DFT results

Compound; Symmetry; Case; experiment; Functional; Remark; Result
PtNi5; P-6m2; +1.5% biaxial strain in the (0001) plane, other dimensions held; -; MS-B86bl; doubtful: the cell isn't fully relaxed; "electronic density of states near the Fermi level (within about 0.2 eV) 1.085 states/eV per atom; spin polarisation of the electronic states near the Fermi level -69.20 %; largest on-site spin moment 0.931 μ_B; strain energy Es -9.673 meV/atom; direction-averaged in-plane stress σip (positive for tension) 5.691 GPa"
AlBAs₂; R3m; -2% uniaxial strain along [1-100]; -; CHGNet 0.3.0 (machine-learned potential); doubtful: it relaxed to a cell whose proportions differ from the given one's by over 8%; lowest ω_opt(Γ) (< 0 if imaginary) 61.67 cm-1
NaIn₃As₂Te₂; P4̄m2; -; -; r²SCAN; -; formation enthalpy -0.55 eV atom⁻¹
ZrMn₂O₆; P3̄1m; at 2.5 GPa; -; r2SCAN0; not the ground state; net spin moment 0.67 μB/atom
LiTlCl₂; Cmcm; -1.5% biaxial strain in the (010) plane; -; CHGNet 0.3.0 (machine-learned potential); -; volume per atom 26.6 Å³ per atom
Zr₂VC; P6̄m2; -; -; r2SCAN+SOC; -; volume per atom 16.2 Å³ per atom
YSbO₃; R3m; on the lattice of InSbO3; -; LDA; -; calculated energy gap 3.30 eV
ScYSe₃; P2₁/m; on the lattice of ScBiSe3; -; HSE06; -; lowest ω_opt(Γ) (< 0 if imaginary) 45.63 cm-1
MoV₂C₂; R3̄m; on the lattice of TiV2C2; -; r²SCAN; -; product of resistivity and electron mean free path along the c direction 6.089 10⁻¹⁶ Ω m²
ordered Sr₀.₇₅Ca₀.₂₅H₂; I4/mmm; -; -; HSE12s; -; volume per atom 15.7 Å³ per atom
GeSi3; P-4m2; +1.5% biaxial strain in the (001) plane; -; PET-OMAD-S (machine-learned potential); -; volume per atom 20.9 Å³ per atom
LaFe₂Ge₂; I4/mmm; -; -; rev-vdW-DF2; -; volume per atom 17.5 Å³ per atom
CoAsS; Pmn2₁; -; -; r²SCAN; without LO-TO splitting; maximum zone-center phonon frequency (no LO-TO splitting) 391 cm-1
LaTi₂Al₄; I4/mmm; -; -; PBEsol+DMFT; -; "largest long-lived d-shell local moment in the paramagnetic state 0.360 μ_B; max. d-shell μ_inst 1.681 μ_B; quasiparticle mass renormalization 1.191"
Pd8TeS; P-4; -1.6% biaxial strain in the (001) plane; -; CHGNet 0.3.0 (machine-learned potential); -; volume per atom 16.3 Å³ per atom
wurtzite BeO; -; +5.4% shear strain between [0001] and [1-100]; -; r2SCAN-L; -; "strain energy Es 8.875 meV/atom; stress in shear 7.611 GPa"
CdZn3SeTe3; Amm2; +0.5% biaxial strain in the (010) plane; -; r²SCAN; -; "strain energy Es 0.413 meV/atom; direction-averaged in-plane stress σip (positive for tension) 0.461 GPa"
CuInAl₃GaSe₈; R3m; -; -; PBEsol; without LO-TO splitting; maximum zone-center phonon frequency (no LO-TO splitting) 359 cm-1
MnPtO₃; R3̄; -; -; vdW-DF-cx; doubtful: it includes the strain energy of another functional's geometry; formation enthalpy -0.95 eV atom⁻¹
ordered Cs₀.₅Rb₀.₅LiHgSe₂; Cmm2; -; -; r²SCAN; -; static k value 9.5
W₂CuGa; Pmmm; -; -; PBEsol; -; volume per atom 14.3 Å³ per atom
TiZrBi; I4/mmm; -; -; PET-OMAD-S (machine-learned potential); -; formation enthalpy -0.23 eV atom⁻¹
BeHgZn₂Te₄; P4̄m2; -; -; HSE06; without LO-TO splitting; maximum zone-center phonon frequency (no LO-TO splitting) 451 cm-1
ordered Zr₀.₅Ti₀.₅O₂; I4₁md; -; Zr0.5Ti0.5O2 (alloy, Pbcn): highest zone-centre phonon 799 cm⁻¹ (Raman spectroscopy); r²SCAN; without LO-TO splitting; maximum zone-center phonon frequency (no LO-TO splitting) 799 cm-1